First-principles data

The (101) surface of Ba2Mg in I4/mcm (14.0 Å film) was studied in DFT-PBEsol, where its mean nearest-neighbour (NN) spacing equals 3.612 Å, its z<sub>max</sub> − z<sub>min</sub> of the slab's atomic positions equals 12.08 Å and its shortest nearest-neighbor distance equals 3.403 Å.

Within PW91, a Sn-on-Si substitution (Sn<sub>Si</sub>) in B27 TiSi (sublattice concentration 1/16) is found to have a density of states N(E) averaged over approximately E<sub>F</sub> ± 0.4 eV of 0.423 states/eV per atom.

PdPt3Ge2Si2 in Pm was studied in DFT-PBE, where its mass density equals 11.52 g cm⁻³, its mean nearest-neighbour (NN) spacing equals 2.455 Å, its unit-cell edge length a equals 5.738 Å, its unit-cell edge length b equals 3.670 Å, its lattice parameter c equals 6.115 Å and its conventional unit-cell parameter β equals 90.31 deg.

The (110) surface of zinc-blende ZnS in F-43m (3.9 Å film) was studied in DFT-PBE, where its ionization potential (IP) equals 6.14 eV. In the lab, it shows an ionisation energy of 7.5 eV ((110) face, photoemission).

Within DFT-PBEsol, the Co-Cu compound CoCu<sub>2</sub> in Fm-3m is found to have a unit-cell edge length a of 5.412 Å, a mass density of 7.793 g cm⁻³, a mean nearest-neighbour (NN) spacing of 2.344 Å and a shortest nearest-neighbor distance of 2.344 Å.

A Mn-on-Ti substitution (Mn<sub>Ti</sub>) in Nb<sub>2</sub>TiMoN<sub>4</sub> (niobium titanium molybdenum nitride) in P-3m1 (sublattice concentration 1/4) was studied in DFT-PBE (remark: doubtful), where its density of states N(E) averaged over approximately E<sub>F</sub> ± 0.4 eV equals 0.418 states/eV per atom.

A neutral Mo vacancy in MoNbN2 in P-6m2 (36-atom cell) was studied in DFT-PBE (remark: doubtful), where its density of states N(E) averaged over approximately E<sub>F</sub> ± 0.4 eV equals 0.329 states/eV per atom.

WMoS<sub>2</sub>Se<sub>2</sub> in P3m1 (at a (0001) biaxial strain of +1.5%) was studied in DFT (r2SCAN), where its calculated largest gap near E<sub>F</sub> equals 0.710 eV and its calculated E<sub>gap</sub> (HOMO-LUMO) equals 0.710 eV. Experiment gives WMoS2Se2 (alloy, P63/mmc) an optical gap of 1.74 eV (nanostructure, UV-Vis absorbance).

A (001) slab of Mo in Im-3m (slab thickness = 9.4 Å) was studied in DFT (LDA), where its density of states N(E) averaged over approximately E<sub>F</sub> ± 0.2 eV equals 0.955 states/eV per atom.

A (110) slab of B2 NiAl in Pm-3m (slab thickness = 6.1 Å) was studied in DFT-PBE (remark: doubtful: it includes the strain energy of another functional's geometry), where its surface formation energy equals 1.56 J m-2.

Within DFT-PBE, a (010) slab of Ta<sub>4</sub>WTiC<sub>6</sub> (tantalum tungsten titanium carbide) in C2/m (slab thickness = 14.1 Å) is found to have a mean nearest-neighbour (NN) spacing of 2.162 Å, a z<sub>max</sub> − z<sub>min</sub> of the slab's atomic positions of 12.59 Å and a shortest nearest-neighbor distance of 2.085 Å.

A (10-10) film of ZnTe (about 7 Å thick, with O for the outermost Te) was studied in DFT-PBEsol, where its electron affinity (EA) equals 4.35 eV.

Within PBEsol+D3, Ca<sub>2</sub>SnGe (calcium tin germanide) in Amm2 (remark: doubtful: it includes the strain energy of another functional's geometry) is found to have a ΔH<sub>f</sub> of -0.70 eV per atom.

A Ga-on-Hf substitution (Ga<sub>Hf</sub>) (site 1 of 2) in FeNiHf<sub>2</sub>O<sub>6</sub> (iron nickel hafnium oxide) in R3 (25% Ga-doped) was studied in DFT-PBEsol, where its largest atomic spin magnetic moment equals 3.791 μ_B.

A (100) slab of In<sub>2</sub>SbAs in P-4m2 (slab thickness = 20.4 Å) was studied in r2SCAN+D3(BJ), where its electron affinity (EA) equals 4.44 eV.

Within DFT (r2SCAN), a neutral Zn antisite on the Zr site (Zn<sub>Zr</sub>) in C15 ZrZn<sub>2</sub> in Fd-3m (in the zirconium-rich limit, using a cell of 24 atoms) is found to have a ΔE<sub>f</sub> of 1.02 eV.

Within DFT (r2SCAN), a (100) slab of Pb<sub>2</sub>SSe in Pmn2<sub>1</sub> (slab thickness = 8.6 Å) is found to have an ionization potential (IP) of 4.67 eV.

The (100) surface of BaHCl in P4/nmm (8.8 Å film) was studied in PET-OMAD-S (machine-learned potential), where its surface formation energy equals 0.45 J m-2.

A Li-on-Zn substitution (Li<sub>Zn</sub>) in ZnGaAlO<sub>4</sub> (zinc gallium aluminum oxide) in Imma (sublattice concentration 1/4) was studied in DFT-PBEsol, where its largest atomic spin magnetic moment equals 0.101 μ_B.

The (10-10) surface of BiPd in P63/mmc (11.2 Å film) was studied in PET-OMAD-S (machine-learned potential), where its surface formation energy equals 0.67 J m-2.

A (100) slab of V-Co-Ag compound VCoAg in Imm2 (slab thickness = 7.5 Å) was studied in DFT-PBEsol (remark: doubtful), where its calculated E<sub>g</sub> equals 0.00 eV.

LaYGeI<sub>2</sub> in R3m was studied in PBE+D3(BJ) (remark: doubtful: the gap is so narrow that the bands may be inverted), where its harmonic mean of the directional hole effective masses equals 0.599 m₀.

Within DFT (LDA), a neutral Cu interstitial (Cu<sub>i</sub>) in WSeTe in P6<sub>3</sub>mc (24-site supercell, all Δμ = 0 relative to the elemental phases) (remark: doubtful: it includes the strain energy of another functional's geometry) is found to have a ΔE<sub>f</sub> of 1.52 eV.

A (100) slab of InAl<sub>2</sub>PAs<sub>2</sub> in I-4m2 (slab thickness = 6.1 Å) was studied in DFT (LDA), where its electron affinity (EA) equals 5.20 eV.

Ga substituting for Si (site 1 of 2) in α-Si3N4 in P31c (1 in 12) was studied in DFT-PBE, where its substitution energy E<sub>sub</sub> equals 3.76 eV.

A neutral Ni antisite on the Si site (Ni<sub>Si</sub>) in CoNiSi<sub>4</sub> (cobalt nickel silicide) in P4/mmm (24-atom supercell) was studied in DFT (r2SCAN), where its density of states N(E) averaged over approximately E<sub>F</sub> ± 0.4 eV equals 0.344 states/eV per atom.

The (110) surface of Cu in Fm-3m (6.3 Å film) was studied in DFT (LDA) (remark: doubtful), where its density of states N(E) averaged over approximately E<sub>F</sub> ± 0.2 eV equals 0.282 states/eV per atom.

Within DFT-PBEsol, a (0001) slab of Fe<sub>2</sub>O<sub>3</sub> (iron oxide) in R-3c (slab thickness = 8.9 Å) is found to have a density of states N(E) averaged over approximately E<sub>F</sub> ± 0.2 eV of 0.833 states/eV per atom, a spin polarization near E<sub>F</sub> of -79.72 % and a largest atomic spin magnetic moment of 3.639 μ_B.

Within DFT (r2SCAN), a (001) slab of Zr<sub>3</sub>CN<sub>2</sub> in I4/mmm (slab thickness = 13.8 Å) is found to have a density of states N(E) averaged over approximately E<sub>F</sub> ± 0.2 eV of 0.255 states/eV per atom.

A neutral Sn vacancy (site 2 of 2) in PdAuSn8 in C2 (30-atom cell) was studied in DFT-PBE, where its mean outward relaxation of the nearest neighbours around the defect equals 0.023 Å and its maximum host-atom displacement Δr<sub>max</sub> equals 0.198 Å.

Within DFT-PBEsol, the (11-20) surface of In4NAs3 in R3m (8.1 Å film) is found to have a calculated direct gap E<sub>g</sub>,dir of 0.745 eV.

Within DFT-PBE, the neutral W vacancy (V<sub>W</sub>) (site 3 of 4) in W<sub>4</sub>Se<sub>7</sub>Te in P3m1 (36-site supercell, all Δμ = 0 relative to the elemental phases) (remark: doubtful: it includes the strain energy of another functional's geometry) is found to have a ΔE<sub>f</sub> of 4.59 eV.